gallium phosphide (GaP), (110) facet, 11.5 Å film by MS2 -> ionization potential 5.6 eV [expt.: ionisation energy 6.01 eV ((110) face)]
ordered Ta<sub>0.5</sub>Nb<sub>0.5</sub>C(10-10) surface in R-3m, 3.7 Å film by GGA-PBE -> average nearest-neighbor distance 2.106 Å, geometric slab thickness excluding atomic radii 2.322 Å, min. internuclear distance 2.083 Å
Ga<sub>2</sub>AlP<sub>2</sub>Sb(11-20) surface in P3m1, 8.1 Å film by GGA-PBEsol (remark: doubtful: it includes the strain energy of another functional's geometry) -> γ<sub>surf</sub> 0.7 J m-2
tungsten sulfide (WS<sub>2</sub>), neutral point defect Va<sub>W</sub> in a sheet, 36-atom cell by GGA-PBEsol -> ionization potential 5.7 eV
Si<sub>3</sub>P<sub>4</sub> in I-43d, neutral point defect Va<sub>P</sub>, 28-atom cell by GGA-PBEsol (remark: doubtful: the average over energy may be far from the value at the Fermi level itself, and can even change the other way) -> mean density of states in a window of roughly ±0.4 eV centred on E<sub>F</sub> 0.314 states/eV per atom
tantalum molybdenum nitride (TaMoN<sub>2</sub>) in P-3m1, point defect Mn<sub>Mo</sub>, 1 in 9 by SevenNet-0 (machine-learned potential) -> substitution energy 0.6 eV
Cd<sub>12</sub>S<sub>9</sub>TeSe<sub>2</sub> in P31m by Stillinger-Weber (force field) -> volume per atom 26 A^3/atom
potassium palladium chloride (K<sub>2</sub>PdCl<sub>6</sub>) in Fm-3m, (111) facet, 5.7 Å film by HSE06@PBE -> ionization potential 7.9 eV
Heusler Co<sub>2</sub>MnSi(110) surface in Fm-3m, 5.8 Å film by MACE-MPA-0 (machine-learned potential) -> γ<sub>surf</sub> 1.9 J m-2
intermetallic Ag<sub>2</sub>CuAl(11-20) surface in P3m1, 4.2 Å film by EAM (force field) -> γ<sub>surf</sub> 1.3 J m-2
ordered In<sub>0.5</sub>Ga<sub>0.5</sub>AlO<sub>3</sub> in R3 by r²SCAN -> conduction-band effective mass 0.32 m₀
yttrium scandium aluminum nitride (YSc<sub>3</sub>Al<sub>2</sub>N<sub>6</sub>) in C2 by HSE (remark: doubtful: it includes the strain energy of another functional's geometry) -> Sc<sub>2</sub>AlN<sub>3</sub>–Y<sub>2</sub>AlN<sub>3</sub> mixing energy (Immm endmembers as reference) 26.87 meV per atom